DFT results

Q: What does r2SCAN give for LaSb2O4Br (#123)?
A: The formation energy is -2.08 eV per atom.

Task: estimate the SevenNet-0 (machine-learned potential) result for Au2AgIn (#119).
Answer: formation energy -0.14 eV per atom

Q: What does HSE06+D3(BJ) give for PSeBr (#160)?
A: The volume is 22.7 Å³ per atom.

Q: What does r2SCAN give for CdIr2Sn2 (#164) (+3% biaxial strain parallel to (0001)) (remark: doubtful)?
A: The energy relative to the unstrained cell is 20.46 meV/atom.

As measured, unstrained YTaO4 (C2/c) has an optical gap of 5.0 eV (single crystal, absorption edge from Tauc plots of polarized transmittance).
Q: What does HSE06 give for M-YTaO4 (#15) (uniaxial ε_[100] = +3%, ε⊥ = 0)?
A: The theoretical band gap is 5.81 eV.

Q: What does PET-OMat-S (machine-learned potential) give for YScAl4 (F-43m)?
A: The bulk modulus is 80 GPa.

Task: estimate the r2SCAN result for Li2SnO3 (Cmmm) (+1.2% uniaxial strain along [100]) (remark: without LO-TO splitting).
Answer: highest zone-center phonon 635 cm⁻¹

Task: estimate the HSE06 result for Sn5S2Se2Te (R3m) (on the lattice of Ge5S2Se2Te).
Answer: density of states within about 0.2 eV of the Fermi level 0.115 states/eV per atom